Computed values

## Pb2SSe (R-3m), started as R-3m
SevenNet-l3i5 (machine-learned potential) results
V/N: 29 A^3/atom

## CrAsO4 (chromium arsenate) (Pnma)
PBE+U results
magnetic moment: 0.5 μB/atom

## sodium titanium selenide (NaTi3Se6) (P-3m1)
DFT-LDA results
theoretical band-gap energy: 0.0 eV

## Pb2BiVO6 (P4/mmm), at 3 GPa
r2SCAN meta-GGA results
remark: not the ground state
magnetic moment: 0.1 μB/atom

## lead strontium iridium oxide (Pb2SrIrO6) (Fm-3m)
DFT (PBEsol) results
unit cell dimension a: 8.409 Å
D_calc: 8.828 g/cc
average nearest-neighbour interatomic distance: 2.148 Å
shortest Sr–X distance (X in the first shell): 2.319 Å
maximum first-shell Sr–neighbour separation r_max: 2.319 Å

## Pb3HfZr2O9 (P3m1), +1.5% biaxial strain in the (0001) plane
DFT (PBEsol) results
unit cell dimension a: 5.939 Å
cell length c: 7.179 Å
D_calc: 8.529 g/cc
average nearest-neighbour interatomic distance: 2.116 Å
shortest Hf–X distance (X in the first shell): 2.030 Å
maximum first-shell Hf–neighbour separation r_max: 2.153 Å

## Ir5Sn7 (I4mm)
PET-OMAD-S (machine-learned potential) results
V/N: 20 A^3/atom

## Zr4O7Te (Pmm2)
DFT (PBEsol) results
unit cell dimension a: 3.494 Å
lattice parameter b: 3.768 Å
cell length c: 12.81 Å
D_calc: 5.950 g/cc
average nearest-neighbour interatomic distance: 2.106 Å
shortest O–X distance (X in the first shell): 1.978 Å

## tin platinum selenide (SnPtSe4), two-dimensional crystal, under an in-plane biaxial strain of +1.2%
DFT (PBE) results
ionization energy: 5.6 eV

## Hf3ZrSSe7, two-dimensional crystal
HSE03 results
theoretical E_g^dir: 0.995 eV

## lithium copper thallium arsenide (Li2CuTlAs2) (R3m), P = 10 GPa
PET-OMat-S (machine-learned potential) results
V/N: 17 A^3/atom

## Mn4Co4CN (P4/mmm)
DFT (PBEsol) results
unit cell dimension a: 3.683 Å
cell length c: 7.535 Å
D_calc: 7.824 g/cc
average nearest-neighbour interatomic distance: 1.998 Å

## Fe-Ni compound FeNi (R-3m)
DFT (PBEsol) results
magnetic moment: 1.6 μB/atom
observed: FeNi (alloy, Fm-3m): saturation moment per atom 1.64 μB (magnetic induction)

## ZrCl4 (P2/c), +3.6% shear strain between [001] and [010]
PET-MAD-S 1.6+D3(BJ) (machine-learned potential) results
strain-induced change in total energy: 1.184 meV per atom
tangential stress: 0.383 GPa

## ZrSiO4 (zirconium silicate) (P-421m)
SevenNet-0 (machine-learned potential) results
E_f: -2.8 eV/atom
observed: ZrSiO4 (zircon, I41/amd): formation enthalpy -2035.5 kJ/mol (298 K, drop solution calorimetry)

## Sn4S5TeSe2 (Cm)
r2SCAN meta-GGA results
unit cell dimension a: 13.06 Å
lattice parameter b: 7.615 Å
cell length c: 7.578 Å
D_calc: 4.905 g/cc
average nearest-neighbour interatomic distance: 2.634 Å
lattice angle β of the conventional cell: 124.2 deg

## barium cadmium phosphide (BaCd2P2) (P-3m1)
DFT (PBEsol) results
remark: without LO-TO splitting
ω_max(Γ): 257 cm^-1
observed: highest zone-centre phonon 262 cm⁻¹ (powder, Raman)

## Fe-Co-Ni compound Fe2CoNi (P4/mmm), P = 7.5 GPa
DFT (PBEsol) results
magnetic moment: 1.9 μB/atom

## C15 CaAl2, P = 0.5 GPa
PBEsol+D3 results
V/N: 20 A^3/atom
observed: CaAl2 (Fd-3m) at ambient pressure: volume 21.49 Å³/atom (diffraction)

## Sn3SiO8 (R-3), uniaxial ε_[11-20] = +3%, ε_⊥ = 0
mBJ results
hole conductivity effective mass (directional harmonic mean): 2.362 m0

## tin rhenium sulfide (SnReS4) (P3m1)
LDA (VWN) results
DOS within ~0.2 eV of E_F: 0.532 states/eV per atom
spin polarisation of the electronic states near the Fermi level: 45.21 %
max. atomic spin moment m_s: 0.523 Bohr magnetons

## Pb2Si6C7Ge (P3m1), under biaxial strain of -2.4% in the (0001) plane
rev-vdW-DF2 results
DOS within ~0.4 eV of E_F: 0.156 states/eV per atom
strain-induced change in total energy: 18.47 meV per atom
mean biaxial stress (tension positive): -8.289 GPa

## Zn2BiVO6 (P-1)
PBE+U results
E_f: -2.0 eV/atom

## Ba3Mg2ZnB3O9F3 (R3)
DFT (PBE) results
unit cell dimension a: 8.958 Å
cell length c: 12.70 Å
D_calc: 4.288 g/cc
average nearest-neighbour interatomic distance: 1.764 Å